Q: What does PET-OMat-S (machine-learned potential) give for Zr3Si3P8 [P-6] (pressure: 20 GPa)?
A: The volume is 14.9 Å³/atom.

When unstrained SiO2 (P41212) is measured, the volume is 14.35 Å³/atom (diffraction).
Task: estimate the PET-OMat-S (machine-learned potential) result for low cristobalite (silicon(IV) oxide) (+1% strain applied along the [110] axis).
Answer: volume 15.5 Å³/atom

Q: What does PET-OMat-S (machine-learned potential) give for AuCuIn2Sn4 [P-3m1] (-2.4% (10-10) biaxial strain)?
A: The volume is 26.0 Å³/atom.

Q: What does GFN1-xTB (tight binding) give for SnSiGe2 [P31m]?
A: The volume is 25.6 Å³/atom.

Q: What does PET-MAD-S 1.6+D3(BJ) (machine-learned potential) give for InGaPAs [Pm] (-1.2% (100) biaxial strain)?
A: The volume is 23.5 Å³/atom.

Task: estimate the PET-OMat-S (machine-learned potential) result for Y2Sc3InP6 [Cm].
Answer: volume 20.6 Å³/atom

When unstrained NiFe (P4/mmm) is measured, the volume is 11.49 Å³/atom (diffraction).
Task: estimate the MACE-MPA-0 (machine-learned potential) result for L10 NiFe [P4/mmm] (+1.2% (001) biaxial strain).
Answer: volume 11.5 Å³/atom

Task: estimate the SevenNet-0 (machine-learned potential) result for MgZn3S4 [Pm-3m] (at 5 GPa).
Answer: volume 16.1 Å³/atom

Task: estimate the LDA result for SnSi3C4 [P-43m] (+1% strain applied along the [111] axis).
Answer: volume 11.3 Å³/atom

Experiment gives unstrained CdGa2Te4 (I-4) a volume of 31.32 Å³/atom (diffraction).
Q: What does SevenNet-0 (machine-learned potential) give for defect chalcopyrite cadmium gallium telluride (+0.75% strain applied along the [001] axis)?
A: The volume is 33.6 Å³/atom.

Task: estimate the PET-OMat-S (machine-learned potential) result for B27 titanium monosilicide.
Answer: volume 14.9 Å³/atom

Task: estimate the SevenNet-l3i5+D3(BJ) (machine-learned potential) result for Ta3NbO10 [Pm] (pressure: 20 GPa).
Answer: volume 13.0 Å³/atom